AuCuSn2 in P-3m1, +2% biaxial strain in the (0001) plane
functional: PBEsol
strain perpendicular to the (0001) plane: -1.202 %

MgSn5O6 in Cm
functional: PBE
shortest Sn nearest-neighbour distance: 2.230 Å
longest Sn–X distance (X = first-shell neighbor): 2.281 Å

Mg5S4Se in I4/mmm
functional: HSE06
calculated direct band gap: 3.743 eV

YPtBi in F-43m, -4.5% biaxial strain in the (111) plane
functional: PET-OMat-S (machine-learned potential)
lowest q = 0 optical phonon frequency ν_opt (minus sign if imaginary): 105.6 cm⁻¹

WMo2TaTe8 in Pm
functional: rSCAN
remark: doubtful: it includes the strain energy of another functional's geometry
ΔHf: -0.2 eV/atom

RbLaS2 in R-3m, (10-10) biaxial strain, ε = +1.2%
functional: PET-OMAD-S (machine-learned potential)
V/N: 30 Å³/atom
measured: unstrained RbLaS2 (R-3m): volume 30.54 Å³/atom (293 K, diffraction)

CaMn2O4 in C2/c
functional: revTPSS
directionally averaged hole effective mass (harmonic mean): 1.951 m0
max. atomic spin moment ms: 3.561 μB
measured: CaMn2O4 (orthorhombic, Pbcm): ordered moment 3.6 μB (for Mn, 4.2 K)

TaZr5C4Si2 in P-3m1
functional: PET-OMat-S (machine-learned potential)
ΔHf: -0.8 eV/atom

Ga4P2AsSb in R3m, lattice fixed to that of In4P2AsSb
functional: PBE
compression modulus: 16 GPa

SnSiGeO6 in P1
functional: LDA
directionally averaged hole effective mass (harmonic mean): 3.477 m0

NbAs2 in C2/m
functional: PBE
remark: doubtful: it includes the strain energy of another functional's geometry
ΔHf: -0.5 eV/atom

hcp Al in P63/mmc
functional: PBE
remark: without LO-TO splitting
ω_max(Γ): 310 cm⁻¹

PbZnS2 in P6_3mc
functional: r2SCAN+rVV10
ΔHf: -0.8 eV/atom

BaS2 in C2/c, +1% biaxial strain in the (001) plane
functional: WC
V/N: 29 Å³/atom
measured: unstrained BaS2 (C2/c): volume 29.04 Å³/atom (diffraction)

WSe3 in Pm-3m
functional: r2SCAN
electronic density of states near the Fermi level (within about 0.2 eV): 0.666 states/eV per atom
average band velocity magnitude at EF: 5.926 10⁵ m/s

MgSnSiO5 in Amm2
functional: PET-MAD-S 1.6 (machine-learned potential)
V/N: 11 Å³/atom